DFT results

Pr2SeS2 (Pnma) / HSE06+D3 (remark: 4f levels left out) / calculated smallest direct band-gap energy E_g,dir: 1.10 eV
SnSe2 (Pnma) / r2SCAN+rVV10 / calculated smallest direct band-gap energy E_g,dir: 0.97 eV; vs measured: SnSe2 (CdI2 type (C6), P-3m1): smallest direct gap = 1.62 eV (direct transition, optical absorption)
GeOsSe (P2_1/c) / r2SCAN+rVV10 / calculated smallest direct band-gap energy E_g,dir: 0.90 eV
GaN (P4/nmm) / HSE06 / calculated smallest direct band-gap energy E_g,dir: 2.35 eV; vs measured: GaN (wurtzite, P63mc): band gap = 3.4 eV (at Γ)
CaY2HfTe6 (C2/m) / HSE06 / calculated smallest direct band-gap energy E_g,dir: 2.04 eV
TlO(OH) (Pmn2_1) / HSE06 / calculated smallest direct band-gap energy E_g,dir: 1.20 eV
Ba3IrO6 (P2_1/c) / HSE06 / calculated smallest direct band-gap energy E_g,dir: 1.88 eV
Si4O8Se (P1) / HSE06 / calculated smallest direct band-gap energy E_g,dir: 2.86 eV / calculated band-gap energy (incl. SOC): 2.64 eV
Cs2AgI3 (Pnma) / HSE06 / calculated smallest direct band-gap energy E_g,dir: 3.83 eV
LaNb3O9 (P212121) / HSE06 / calculated smallest direct band-gap energy E_g,dir: 3.66 eV
ZnBe2S3 (Cmc2_1) / HSE06 / calculated smallest direct band-gap energy E_g,dir: 4.95 eV / crystal density: 3.11 g/cm^3 / energy relative to competing phases: 17 meV atom⁻¹
Cu2HfSi2S6 (C2) / HSE06 / calculated smallest direct band-gap energy E_g,dir: 2.06 eV / calculated band-gap energy (incl. SOC): 1.97 eV
Na2CeHgF8 (P4/nmm) / r²SCAN / calculated smallest direct band-gap energy E_g,dir: 2.60 eV
TlGd4Al3Nb2O16 (P2_1/c) / HSE06 / calculated smallest direct band-gap energy E_g,dir: 4.10 eV
ZnAl2SnN4 (I-4) / HSE06 / calculated smallest direct band-gap energy E_g,dir: 3.03 eV
CeMgZr3N6 (Cmc21) / r²SCAN / calculated smallest direct band-gap energy E_g,dir: 1.03 eV
Sc2O3 (Pna21) / HSE06 / calculated smallest direct band-gap energy E_g,dir: 6.06 eV / crystal density: 3.73 g/cm^3 / energy relative to competing phases: 94 meV atom⁻¹; vs measured: Sc2O3 (Ia-3): band gap = 6.3 eV; Sc2O3 (body-centred cubic, Ia-3): density = 3.864 g/cm³
Fr3SbTe3 (R3m) / HSE06 / calculated smallest direct band-gap energy E_g,dir: 1.93 eV / calculated band-gap energy (incl. SOC): 1.66 eV
K12Hg2BiTe5 (R3m) / HSE06 / calculated smallest direct band-gap energy E_g,dir: 1.63 eV
Tl8Al4Si2Te3Se11 (P1) / HSE06 / calculated smallest direct band-gap energy E_g,dir: 2.32 eV / calculated band-gap energy (incl. SOC): 1.91 eV
In2Si2O7 (P21/c) / HSE06 / calculated smallest direct band-gap energy E_g,dir: 4.74 eV
SnTe (I4/m) / r2SCANh / calculated smallest direct band-gap energy E_g,dir: 1.30 eV / crystal density: 5.66 g/cm^3 / energy relative to competing phases: 36 meV atom⁻¹; vs measured: SnTe (rock salt, Fm-3m): band gap = 0.18 eV; SnTe (β, cubic, Fm-3m): density = 6.445 g/cm³
Pb2HfO6 (Pbcn) / HSE06 / calculated smallest direct band-gap energy E_g,dir: 2.04 eV / calculated band-gap energy (incl. SOC): 2.06 eV
HfSn2O4 (P4_2/mbc) / HSE06 / calculated smallest direct band-gap energy E_g,dir: 2.71 eV / calculated band-gap energy (incl. SOC): 2.70 eV / crystal density: 6.57 g/cm^3 / energy relative to competing phases: 76 meV atom⁻¹